Calculated properties

In2Al5As7 (I-4m2, no. 119) was studied in PET-OMat-S+D3(BJ) (machine-learned potential), where its volume equals 24.3 Å³/atom.
α-MoTe2 was studied in r2SCAN+rVV10, where its volume equals 25.7 Å³/atom. In the lab, it shows a volume of 24.96 Å³/atom (diffraction).
Rb2Li2Cd2Se3S (C2, no. 5) was studied in rMS-RPBEl, where its volume equals 28.5 Å³/atom.
ScRh2PtB (P4/mmm, no. 123) was studied in mBEEF, where its volume equals 13.8 Å³/atom.
Within GGA-PBEsol, AcBr2I (Cmcm) (+1% uniaxial strain along [010]) is found to have a volume of 33.1 Å³/atom.
Ba4MgTe5 (R-3m, no. 166) was studied in r2SCAN+D3(BJ), where its volume equals 39.4 Å³/atom.
Within HSE, LuCuSn (P6_3/mmc, no. 194) is found to have a volume of 21.0 Å³/atom.
Within GAM, CuCdGaTe3 (Cm, no. 8) is found to have a volume of 32.9 Å³/atom.
Within r²SCAN, SrAu2ZnSn (I-4m2, no. 119) is found to have a volume of 23.3 Å³/atom.
Within r²SCAN, ZrS2 (P2_1/m, no. 11) is found to have a volume of 20.5 Å³/atom.
Within optB88-vdW, rhombohedral BaBiO3 (uniaxial strain ε = +0.8% along [0001]) is found to have a volume of 17.5 Å³/atom. In the lab, unstrained BaBiO3 (R-3) shows a volume of 16.52 Å³/atom (diffraction).
Lu2S2Te (P-3m1, no. 164) was studied in DFT-LDA, where its volume equals 23.5 Å³/atom.